Experiment gives undoped RbH (Fm-3m) a band gap of 4.91 eV (powder, optical transmission). HSE06 predicts that Ba substituting for Rb in RbH (Pm$\bar{3}$m) (1 out of 16) has a calculated widest band gap in the vicinity of the Fermi level of 3.042 eV and a calculated HOMO-LUMO gap of 0.000 eV.
r²SCAN+rVV10 predicts that Ag substituting for Zn in ZnFe$_4$Ti (F$\bar{4}$3m) (1 out of 4) (remark: doubtful) has an electronic density of states near the Fermi level (within about 0.4 eV) of 0.713 states/eV per atom, a spin polarisation near the Fermi level of -46.02 %, a M$_{tot}$ per cell of 31.67 μB and a maximum spin magnetic moment on a single atom of 2.546 μB.
HSE06 predicts that Ta3NbNi16Al4 (P-43m) has an E$_{form}$ of -0.23 eV atom⁻¹.
HSE06 gives a neutral Pd-on-Sn antisite in Sn$_2$Pd$_6$Te (P$\bar{6}$2m) (supercell of 27 atoms) an electronic density of states near the Fermi level (within about 0.4 eV) of 0.251 states/eV per atom.